Simulation summary

| Crystal | Space group | System | Theory | Result | observed |
|---|---|---|---|---|---|
| YF3 | Pnma | - | DFT-PBE | cell parameter a 6.168 Å; lattice parameter b 6.906 Å; c 4.813 Å; crystallographic density Dx 4.727 g/cm³; mean NN distance 2.240 Å; shortest nearest-neighbor distance 2.180 Å | a = 6.353, b = 6.85, c = 4.393 Å (diffraction, on the paper's own axes), density 5.069 g/cm³ |
| Zn6S5Te | P3m1 | - | DFT-PBEsol | cell parameter a 3.872 Å; c 19.02 Å | - |
| Al2InAs3 | P3m1 | - | DFT-PBEsol | cell parameter a 4.107 Å; c 10.07 Å | - |
| GeSi2O6 | C2 | Bi_Si defect, substituted fraction x = 1/8 | DFT-r2SCAN | cell parameter a 9.090 Å; lattice parameter b 5.049 Å; c 5.435 Å; average distance from the dopant site to its 4 nearest neighbors 2.101 Å; volumetric strain based on volume per atom 6.859 % | - |
| chalcopyrite AlCuTe2 | - | - | DFT-PBEsol | cell parameter a 6.003 Å; c 11.93 Å | a = 5.976, c = 11.8 Å (chalcopyrite, 298 K) |
| ordered Sn0.125Si0.875 | R3m | - | DFT-PBE | cell parameter a 3.971 Å; c 39.01 Å | - |
| AlCuF4 | Cmmm | - | DFT-PBE | cell parameter a 6.824 Å; lattice parameter b 8.243 Å; c 2.860 Å; crystallographic density Dx 3.438 g/cm³; mean NN distance 1.881 Å; mean interatomic distance between aluminum and its 6 nearest neighbouring atoms 1.844 Å | - |
| Ga3AlP4 | Amm2 | Ge substituting for P (next to 4 Ga), 1 in 16 | DFT-PBE | cell parameter a 3.880 Å; lattice parameter b 7.827 Å; c 11.10 Å; average distance from the dopant site to its 4 nearest neighbors 2.452 Å; volumetric strain based on volume per atom 0.919 % | - |
| Al2GaIn2Sb5 | Imm2 | - | DFT-r2SCAN | cell parameter a 4.469 Å; lattice parameter b 22.38 Å; c 6.305 Å | - |
| ordered WS1.5Se0.5 | Pmn21 | - | PBE+D3(BJ) | cell parameter a 3.185 Å; lattice parameter b 12.35 Å; c 5.509 Å | - |
| ZnMnF2Cl2 | Cmmm | - | DFT-PBEsol | cell parameter a 6.786 Å; lattice parameter b 8.278 Å; c 3.392 Å; crystallographic density Dx 3.996 g/cm³; mean NN distance 2.205 Å; shortest nearest-neighbor distance 2.114 Å | - |
| Ru5Ta3B2 | P4/mbm | - | DFT-PBE | cell parameter a 9.446 Å; c 3.009 Å | - |
| BaAl2Si2 | Pnma | - | DFT-PBE | cell parameter a 10.14 Å; lattice parameter b 4.261 Å; c 10.94 Å; crystallographic density Dx 3.478 g/cm³; mean NN distance 2.690 Å; shortest nearest-neighbor distance 2.524 Å | a = 10.07, b = 4.234, c = 10.866 Å (298 K, diffraction, on the paper's own axes) |
| alpha′-Ag3In | Pm-3m | Au substituting for Ag, 1 in 24 | DFT-r2SCAN | cell parameter a 4.186 Å; average distance from the dopant site to its 12 nearest neighbors 2.963 Å; volumetric strain based on volume per atom 0.050 % | - |
| Nb2WMoS8 | P-6m2 | - | rev-vdW-DF2 | cell parameter a 3.242 Å; c 24.43 Å | - |
| SiGe | Pmm2 | As substituting for Ge (site 3 of 4), 1 in 12 | DFT (LDA) | cell parameter a 3.903 Å; lattice parameter b 11.72 Å; c 5.464 Å; average distance from the dopant site to its 4 nearest neighbors 2.447 Å; volumetric strain based on volume per atom 0.179 % | - |